{"compound": "As4B4InP", "space_group": "#82", "method": "PET-OMAD-S (machine-learned potential)", "G_Hill [GPa]": 81.33, "E_VRH [GPa]": 197.8, "C11 [GPa]": 205.6, "C12 [GPa]": 63.30, "C13 [GPa]": 75.65, "C33 [GPa]": 206.2}
{"compound": "Ba2O9V3", "space_group": "#4", "system": "(001)-plane biaxial strain: +0.5%", "method": "DFT-r2SCAN", "net spin moment [μ_B/atom]": 0.07}
{"compound": "LiPZn", "space_group": "#216", "system": "under an applied pressure of 3 GPa", "method": "DFT-r2SCAN", "calculated electronic band gap [eV]": 1.51, "measured": "LiPZn (F-43m) at ambient pressure: band gap = 2.04 eV (direct)"}
{"compound": "TaMoSi2C4", "space_group": "P3m1", "system": "at 4 GPa", "method": "DFT (LDA)", "density of electronic states g(E) within roughly 0.2 eV on either side of the Fermi level [states/eV per atom]": 0.436}
{"compound": "NaLiBe2Sb2", "space_group": "P-3m1", "method": "AFQMC", "cohesive energy (E_coh) [eV/atom]": 2.877}
{"compound": "IrLa2Ni", "space_group": "#8", "method": "AM05", "density of electronic states g(E) within roughly 0.4 eV on either side of the Fermi level [states/eV per atom]": 1.024}
{"compound": "Mo3Nb2PtTa2", "space_group": "#47", "method": "MACE-MPA-0 (machine-learned potential)", "G_Hill [GPa]": 82.57, "E_VRH [GPa]": 222.9, "highest phonon frequency at q = 0 for the cell used in the calculation [cm⁻¹]": 224.1, "alloy formation enthalpy from the Pmmm parent compounds Nb4Mo3Pt and Ta4Mo3Pt [meV/atom]": 7.910, "ν (Hill average)": 0.350, "vL (polycrystal) [km s⁻¹]": 5.317}
{"compound": "AuGaNi2", "space_group": "#123", "system": "(001)-plane biaxial strain: +1.2%", "method": "DFT-PBEsol", "minimum optical phonon frequency ω_min at the Γ point (imaginary modes negative) [cm⁻¹]": 100.2}
{"compound": "NiSi2", "space_group": "#225", "system": "(111)-plane biaxial strain: +2.4%", "method": "DFT (LDA)", "cell volume per atom [Å3/atom]": 13.0, "measured": "unstrained NiSi2 (Fm-3m): volume = 13.17 Å³/atom (diffraction)"}
{"compound": "CdLi2O4Pb", "space_group": "#121", "method": "TASK", "conduction-band effective mass [m_0]": 0.34}
{"compound": "CuPd2V", "space_group": "#119", "method": "RPA@PBEsol", "remark": "doubtful: it includes the strain energy of another functional's geometry", "E_form [eV/atom]": -0.22}
{"compound": "Ag2I4Te", "space_group": "#87", "system": "(100)-plane biaxial strain: -1.6%", "method": "DFT-PBEsol", "remark": "without LO-TO splitting", "maximum zone-center phonon frequency (no LO-TO splitting) [cm⁻¹]": 147}
{"compound": "SrAl2S4", "space_group": "I422", "system": "-1.6% biaxial strain in the (110) plane", "method": "r2SCAN+D3(BJ)", "static dielectric constant": 8.3}
{"compound": "AlCTaTi", "space_group": "#187", "method": "DFT-PBEsol", "density of electronic states g(E) within roughly 0.2 eV on either side of the Fermi level [states/eV per atom]": 0.346}
{"compound": "Cl6GeRbSc", "space_group": "#149", "method": "evGW0@r2SCAN", "calculated minimum direct energy gap [eV]": 6.495}
{"compound": "PdSiS3", "space_group": "C2/m", "system": "-1.5% uniaxial strain along [010]", "method": "r2SCAN+rVV10", "longest Si bond length in the first coordination shell [angstrom]": 2.146, "avg. transverse strain εT [%]": 0.461}
{"compound": "Al2Ga2In3Sb7", "space_group": "#119", "method": "PET-MAD-S 1.6+D3(BJ) (machine-learned potential)", "bulk elastic modulus [GPa]": 48}
{"compound": "NbSi2Ti2", "space_group": "#127", "method": "r2SCAN+SOC", "cell volume per atom [Å3/atom]": 15.3}
{"compound": "SrMgTl2Cl6", "space_group": "R-3", "method": "DFT (LDA)", "calculated electronic band gap [eV]": 3.78}
{"compound": "AsGaIn2PSb", "space_group": "#8", "system": "+1.12% [100]/[010] shear strain", "method": "DFT-r2SCAN", "remark": "without LO-TO splitting", "maximum zone-center phonon frequency (no LO-TO splitting) [cm⁻¹]": 339}
{"compound": "Au2Si5Sr2Zn", "space_group": "#38", "system": "[100] axis strained by +1%, remaining dimensions unchanged", "method": "DFT-r2SCAN", "minimum optical phonon frequency ω_min at the Γ point (imaginary modes negative) [cm⁻¹]": 70.01}
{"compound": "AuBaGa2Si", "space_group": "#107", "method": "DFT-HSE06", "E_form [eV/atom]": -0.50}
{"compound": "hexagonal CW", "space_group": "#187", "system": "(11-20)-plane biaxial strain: -1.5%", "method": "DFT-PBEsol", "density of electronic states g(E) within roughly 0.2 eV on either side of the Fermi level [states/eV per atom]": 0.151, "mean Fermi velocity ⟨vF⟩ [10⁵ m/s]": 5.507, "energy difference ΔE with respect to the unstrained lattice [meV/atom]": 13.48, "mean biaxial stress (tension positive) [GPa]": -14.40}
{"compound": "Ag2CoPt3Sc2", "space_group": "#69", "method": "DFT-PBEsol", "ν (Hill average)": 0.299, "vL (polycrystal) [km s⁻¹]": 4.691, "transverse wave speed cT in a polycrystalline solid [km s⁻¹]": 2.513, "Debye temperature (elastic) [K]": 335.6}
{"compound": "AsCuMg", "space_group": "#194", "method": "PET-OMAD-S (machine-learned potential)", "C44 [GPa]": 28.24, "ν (Hill average)": 0.281, "vL (polycrystal) [km s⁻¹]": 4.913, "transverse wave speed cT in a polycrystalline solid [km s⁻¹]": 2.710, "Debye temperature (elastic) [K]": 350.6}
{"compound": "BaO2Sn", "space_group": "#59", "method": "DFT-PBEsol", "minimum optical phonon frequency ω_min at the Γ point (imaginary modes negative) [cm⁻¹]": 39.52}
{"compound": "NbS4W", "space_group": "#38", "method": "GFN1-xTB (tight binding)", "remark": "doubtful: it relaxed to a cell whose proportions differ from the given one's by over 8%", "density of electronic states g(E) within roughly 0.2 eV on either side of the Fermi level [states/eV per atom]": 0.730, "G_Hill [GPa]": 28.77, "E_VRH [GPa]": 74.01, "ν (Hill average)": 0.286}
{"compound": "RuCu", "space_group": "P4/mmm", "method": "PET-OMAD-S (machine-learned potential)", "remark": "without LO-TO splitting", "maximum zone-center phonon frequency (no LO-TO splitting) [cm⁻¹]": 248}
{"compound": "Al4As4InN", "space_group": "#160", "method": "PET-MAD-S 1.6 (machine-learned potential)", "bulk elastic modulus [GPa]": 76}
{"compound": "Lu3S8Sc", "space_group": "#1", "method": "AM05", "remark": "doubtful: it includes the strain energy of another functional's geometry", "E_form [eV/atom]": -1.57}
{"compound": "BrClCu", "space_group": "#11", "method": "HSE06+D3(BJ)", "remark": "doubtful", "bulk elastic modulus [GPa]": 22}
{"compound": "Cd3S2Te2Zn", "space_group": "#25", "method": "rSCAN", "conduction-band effective mass [m_0]": 0.11}